{"formula": "SiGe", "sg": "P63/mmc", "xc": "DFT-r2SCAN", "volume [Å3/atom]": 17.8}
{"formula": "calomel (HgCl)", "case": "+2% biaxial strain parallel to (100)", "xc": "rev-vdW-DF2", "volume [Å3/atom]": 27.7, "measured": "unstrained HgCl (I4/mmm): volume 27.35 Å³/atom (diffraction)"}
{"formula": "Si₂CGe", "sg": "P3m1, trigonal", "case": "uniaxially strained by +2.4% along [112̄0]", "xc": "GFN1-xTB (tight binding)", "volume [Å3/atom]": 16.8}
{"formula": "antifluorite Li2S", "sg": "Fm-3m", "case": "+1.2% biaxial strain in the (110) plane", "xc": "DFT-PBE", "volume [Å3/atom]": 15.7, "measured": "unstrained Li2S (Fm-3m): volume 15.62 Å³/atom (diffraction)"}
{"formula": "AgMg₁₄Sb", "sg": "P6̄m2, hexagonal", "xc": "SevenNet-l3i5 (machine-learned potential)", "volume [Å3/atom]": 22.4}
{"formula": "PtPdAu6", "sg": "P4/mmm", "case": "-2.4% biaxial strain in the (001) plane", "xc": "MACE-MPA-0 (machine-learned potential)", "volume [Å3/atom]": 17.2}
{"formula": "GeSi₂N₄", "sg": "R3m, rhombohedral", "case": "uniaxially strained by -1.5% along [0001]", "xc": "GFN1-xTB (tight binding)", "volume [Å3/atom]": 9.4}
{"formula": "Sn₆CdCaS₈", "sg": "P4̄2m, tetragonal", "xc": "DFT-r2SCAN", "volume [Å3/atom]": 32.5}
{"formula": "gray tin (Sn)", "xc": "DFT-PBE", "volume [Å3/atom]": 36.8, "measured": "volume 34.19 Å³/atom (diffraction)"}
{"formula": "GePbCSn", "sg": "Pmm2, orthorhombic", "xc": "optB88-vdW", "volume [Å3/atom]": 24.8}
{"formula": "cubic Laves phase Rh₂Sr", "xc": "DFT-r2SCAN", "volume [Å3/atom]": 19.0}
{"formula": "ordered Ba₀.₅Sr₀.₅ZrO₃", "sg": "Amm2, orthorhombic", "case": "+1.6% biaxial strain parallel to (100)", "xc": "rigid-ion Morse (force field)", "remark": "doubtful", "volume [Å3/atom]": 15.0}
{"formula": "ordered KCl₀.₅Br₀.₅", "sg": "Cm, monoclinic", "xc": "DFT-PBEsol", "volume [Å3/atom]": 32.8}
{"formula": "Al₃Cu", "sg": "Cmmm, orthorhombic", "xc": "DFT-PBE", "volume [Å3/atom]": 15.1}
{"formula": "NbO₂", "sg": "I4₁/amd, tetragonal", "xc": "DFT-PBE", "volume [Å3/atom]": 12.0, "measured": "NbO2 (I41/a): volume 11.68 Å³/atom (diffraction)"}
{"formula": "ordered Ge₀.₁₂₅Sn₀.₈₇₅", "sg": "P4̄3m, cubic", "xc": "PET-OMAD-S (machine-learned potential)", "volume [Å3/atom]": 33.2}
{"formula": "CdPbSSe", "sg": "R3m, rhombohedral", "case": "at 2 GPa", "xc": "PET-OMat-S (machine-learned potential)", "volume [Å3/atom]": 24.4}
{"formula": "Sc3In2N5", "sg": "R-3m", "case": "+1.5% biaxial strain in the (0001) plane", "xc": "DFT-PBE", "volume [Å3/atom]": 12.4}
{"formula": "ZnGeN₂", "sg": "P2₁/c, monoclinic", "xc": "SevenNet-0 (machine-learned potential)", "volume [Å3/atom]": 12.3, "measured": "ZnGeN2 (Pna21): volume 11.40 Å³/atom (diffraction)"}
{"formula": "Sn₂PbBaO₆", "sg": "P4/mmm, tetragonal", "case": "uniaxially strained by +1% along [001]", "xc": "DFT-PBE", "volume [Å3/atom]": 14.3}
{"formula": "Sn2GeTe3", "sg": "P-3m1", "case": "-1.2% uniaxial strain along [1-100]", "xc": "DFT-PBE", "volume [Å3/atom]": 31.4}
{"formula": "AlNb2Mo3Co7", "sg": "R3m", "xc": "SevenNet-l3i5 (machine-learned potential)", "volume [Å3/atom]": 12.9}
{"formula": "Hf₅W₃Si₆Ge₂", "sg": "Pmm2, orthorhombic", "case": "uniaxially strained by +2.4% along [010]", "xc": "LAK", "volume [Å3/atom]": 17.2}
{"formula": "SiSn", "sg": "Fm-3m", "xc": "GFN1-xTB (tight binding)", "volume [Å3/atom]": 19.6}
{"formula": "Ge2C3", "sg": "R3m", "case": "at 2 GPa", "xc": "DFT (LDA)", "volume [Å3/atom]": 10.5}
{"formula": "ordered Hf₀.₅Zr₀.₅O₂", "sg": "Pmmn, orthorhombic", "case": "at 8 GPa", "xc": "MACE-MPA-0+D3(BJ) (machine-learned potential)", "volume [Å3/atom]": 10.9}
{"formula": "Al₄CuMgO₈", "sg": "F4̄3m, cubic", "case": "uniaxially strained by +2% along [001]", "xc": "DFT-PBEsol", "volume [Å3/atom]": 9.5}
{"formula": "W₃Ti₂NbN₆", "sg": "P3m1, trigonal", "case": "at 7.5 GPa", "xc": "DFT-r2SCAN", "volume [Å3/atom]": 9.9}
{"formula": "ordered Ta₀.₅Nb₀.₅Mo", "sg": "P2/m, monoclinic", "case": "uniaxially strained by +1.2% along [100]", "xc": "PET-MAD-S 1.6 (machine-learned potential)", "volume [Å3/atom]": 16.8}
{"formula": "B2 AlSc", "case": "-1.5% biaxial strain parallel to (001)", "xc": "DFT-r2SCAN", "volume [Å3/atom]": 19.0}
{"formula": "GeSi₂", "sg": "P3̄m1, trigonal", "case": "+3.6% biaxial strain parallel to (0001)", "xc": "MACE-MPA-0 (machine-learned potential)", "volume [Å3/atom]": 22.5}
{"formula": "cubic perovskite TiBaO₃", "case": "-2.4% biaxial strain parallel to (001)", "xc": "DFT-PBEsol", "volume [Å3/atom]": 12.2, "measured": "unstrained TiBaO3 (Pm-3m): volume 12.86 Å³/atom (diffraction)"}